hybrid DFT (HSE06) run on K2HOBr in P21/m, (010) surface, 6.3 Å film finished: calculated band-gap energy = 4.3 eV
hybrid DFT (HSE06) run on Sr₂V₂O₇(110) slab in #12, 17.6 Å film finished: calculated band-gap energy = 5.0 eV; vs experiment: bulk Sr2V2O7 (P-1): band gap = 2.97 eV (powder, UV-visible absorption edge)
HSE06+D3 run on Li₂PtBr₆ in #162, nanosheet, 3 layers finished: calculated band-gap energy = 3.0 eV
HISS run on Nb₄CrSi₃(101) slab in #140, 4.4 Å film finished: calculated band-gap energy = 0.0 eV
hybrid DFT (HSE06) run on HfZrCoSi₂ in #12 finished: calculated band-gap energy = 0.0 eV
DFT (PBEsol) run on Ir in #166 finished: calculated band-gap energy = 0.0 eV; vs experiment: Ir (Fm-3m): band gap = 0 eV (a metal, no gap)
DFT (r2SCAN) run on TaSn, (001)-oriented film, about 11 Å thick finished: calculated band-gap energy = 0.0 eV
DFT (r2SCAN) run on YNb₂B₆(101̄0) slab in #191, 9.4 Å film finished: calculated band-gap energy = 0.0 eV
PBEsol+D3(BJ) run on Ag₇AuGa₂Sb in #8 finished: calculated band-gap energy = 0.0 eV
sX-LDA run on ZnCd₃Hg₂S₄Se₂ in #1 finished: calculated band-gap energy = 1.0 eV
mBEEF run on HgAsP(112̄0) slab in #156, 5.2 Å film finished: calculated band-gap energy = 1.2 eV
v2-sregTM run on CePt3B in Pm-3m finished: calculated band-gap energy = 0.0 eV; vs experiment: CePt3B (P4mm): band gap = 0 eV (a metal, no gap)
hybrid DFT (HSE06) run on Mg2Pt in I4/mcm, (101) surface, 6.3 Å film finished: calculated band-gap energy = 0.0 eV
DFT (LDA) run on AgRh3Ni5 in Fmm2 finished: calculated band-gap energy = 0.0 eV
rVV10 run on RhPoAt in #12, nanosheet, 1 layer finished: calculated band-gap energy = 0.7 eV
SG4 run on alpha-V2O5 in Pmmn, (100) surface, 8.8 Å film finished: calculated band-gap energy = 1.5 eV; vs experiment: bulk V2O5 (Pmmn): band gap = 2.1 eV
DFT (r2SCAN) run on YbCuSb in #186 (remark: 4f levels left out) finished: calculated band-gap energy = 0.0 eV
hybrid DFT (HSE06) run on YFe₂GeP(100) slab in #107, 5.8 Å film finished: calculated band-gap energy = 0.0 eV
hybrid DFT (HSE06) run on Ca2AgCu4As3 in P-4m2 finished: calculated band-gap energy = 0.0 eV
hybrid DFT (HSE06) run on Ca₃Mg₂Al₇(100) slab in #12, 4.6 Å film finished: calculated band-gap energy = 0.0 eV
DFT (r2SCAN) run on Au₂Rh₂Ge₂Se₇S in #8 finished: calculated band-gap energy = 0.3 eV
AM05 run on Ti2PdNi2 in P4/mbm, (100) surface, 10.1 Å film finished: calculated band-gap energy = 0.0 eV
DFT (LDA) run on YMnFeSi2 in I-4m2 finished: calculated band-gap energy = 0.0 eV
hybrid DFT (HSE06) run on CaSc₄Pd₅, (110)-oriented film, about 9 Å thick (on the ordered crystal's own axes), with La for the outermost Ca finished: calculated band-gap energy = 0.0 eV
HISS+SOC run on CuGe₂As₃(010) slab in #44, 17.7 Å film finished: calculated band-gap energy = 0.0 eV
PBEsol+D3(BJ) run on Rb₂Al₂As₂O in #2 finished: calculated band-gap energy = 1.7 eV
HISS run on Ta₃MoN₄(110) slab in #10, 7.5 Å film finished: calculated band-gap energy = 0.0 eV
BEEF-vdW run on RuNi₂Cu(110) slab in #123, 5.4 Å film finished: calculated band-gap energy = 0.0 eV
optB86b-vdW run on CuPdAu₁₀ in #12 finished: calculated band-gap energy = 0.0 eV
BLYP run on W3MoCr2 in P4/mmm, (110) surface, 8.6 Å film finished: calculated band-gap energy = 0.0 eV
DFT (PBEsol) run on ordered Hf₂.₅Zr₀.₅Co₂(110) slab in #123, 4.4 Å film finished: calculated band-gap energy = 0.0 eV
hybrid DFT (HSE06) run on Li₂NbF₆(101̄1) slab in #162, 12.5 Å film finished: calculated band-gap energy = 0.0 eV